{"formula": "calcio-olivine (dicalcium silicate)", "xc": "r²SCAN+rVV10", "net magnetic moment μ [μ_B/atom]": 0.00}
{"formula": "Ti3Se4", "sg": "Cmmm", "case": "no spin", "xc": "DFT-r2SCAN", "ρ_calc [g/cm3]": 5.57, "crystal binding energy relative to isolated atoms [eV atom⁻¹]": 4.70, "DOS at E_F [per eV per atom]": 0.857}
{"formula": "ThNi5P2", "sg": "Immm", "case": "(110) surface, no spin", "xc": "DFT-r2SCAN", "WF [eV]": 3.38}
{"formula": "defect zinc-blende Si3P4", "case": "(1 0 0) surface", "xc": "DFT-r2SCAN", "E_surf [J/m^2]": 0.77}
{"formula": "KNbS2", "sg": "P6_3/mmc", "xc": "r²SCAN+rVV10", "average volume per atom [Å³/atom]": 19.9, "experiment": "volume = 19.65 Å³/atom (diffraction)"}
{"formula": "Al2GeO5", "sg": "Cmcm", "xc": "DFT-r2SCAN", "ρ_calc [g/cm3]": 4.35, "energy above the lowest-energy combination of other phases [meV atom⁻¹]": 58, "crystal binding energy relative to isolated atoms [eV atom⁻¹]": 5.86}
{"formula": "SrCaGe", "sg": "F-43m", "xc": "DFT-r2SCAN", "formation energy from the elements [eV atom⁻¹]": -0.67}
{"formula": "WRu2Zn", "sg": "Fm-3m", "case": "(2 1 0) surface", "xc": "DFT-r2SCAN", "E_surf [J/m^2]": 3.09}
{"formula": "LiCaPaF8", "sg": "I-4", "xc": "DFT-r2SCAN", "average volume per atom [Å³/atom]": 13.7}
{"formula": "Cu2SiS3", "sg": "Cmc21", "xc": "r²SCAN+rVV10", "net magnetic moment μ [μ_B/atom]": 0.00}
{"formula": "As2Se2S", "sg": "C2/m", "case": "(4 0 1) surface", "xc": "r²SCAN+rVV10", "E_surf [J/m^2]": 0.21}
{"formula": "SrMg2N2", "sg": "P-3m1", "case": "(20-21) surface", "xc": "DFT-r2SCAN", "E_surf [J/m^2]": 1.05}
{"formula": "Mn2InSn", "sg": "I4mm", "xc": "DFT-r2SCAN", "average volume per atom [Å³/atom]": 19.9}
{"formula": "MnTl3", "sg": "P4_2/mnm", "case": "(1 1 2) surface", "xc": "DFT-r2SCAN", "E_surf [J/m^2]": 0.49}
{"formula": "KLu3F10", "sg": "Fm-3m", "xc": "r²SCAN0", "average volume per atom [Å³/atom]": 12.9, "experiment": "KLu3F10 (P63mc): volume = 13.16 Å³/atom (293 K, diffraction)"}
{"formula": "ZrTa3N6", "sg": "P2_1/m", "case": "double counting: following, bands: r2scan, kelvin: 600", "xc": "r²SCAN+DMFT at 600 K", "spectral weight on magnetic ions normalised to the total at the poorer edge of the DMFT energy gap, assigned 0 if there is no gap or a broad band sets it [%]": 0.00}
{"formula": "orthorhombic lutetium chromite", "xc": "DFT-r2SCAN", "formation energy from the elements [eV atom⁻¹]": -3.18}
{"formula": "NbCrGe", "sg": "P-62m", "xc": "DFT-PBEsol", "formation energy from the elements [eV atom⁻¹]": -0.33}
{"formula": "Lu6Ni2Sn", "sg": "Immm", "case": "(1 0 0) surface, no spin", "xc": "DFT-r2SCAN", "WF [eV]": 3.01}
{"formula": "zinc-blende gallium bismuthide", "case": "(1 1 0) surface", "xc": "r²SCAN+D4", "E_surf [J/m^2]": 0.50}
{"formula": "Ba2NbO3N", "sg": "Pnma", "case": "start: r²SCAN", "xc": "GW (G0W0 from r²SCAN)", "calculated band-gap energy [eV]": 4.73}
{"formula": "copper metavanadate", "sg": "P-1", "case": "(0 1 1) surface", "xc": "DFT-r2SCAN", "remark": "perhaps lowered by a distortion", "E_surf [J/m^2]": 0.49}
{"formula": "Sc3InS6", "sg": "I4_1/amd", "case": "light: lamp, lifetime: 1, gap: HSE06, bands: semilocal", "xc": "a photovoltaic cell's simulation (drift-diffusion, with HSE06's gap and AMSET on r²SCAN's bands)", "PCE under the lamp [%]": 16.4, "open-circuit voltage under lamp illumination [V]": 0.76, "short-circuit current density J_sc normalized to lamp irradiance [mA/W]": 331, "J–V curve fill factor under lamp irradiation [%]": 65}
{"formula": "antifluorite magnesium germanide", "xc": "r²SCAN0", "formation energy from the elements [eV atom⁻¹]": -0.38, "experiment": "formation enthalpy = -115 kJ/mol"}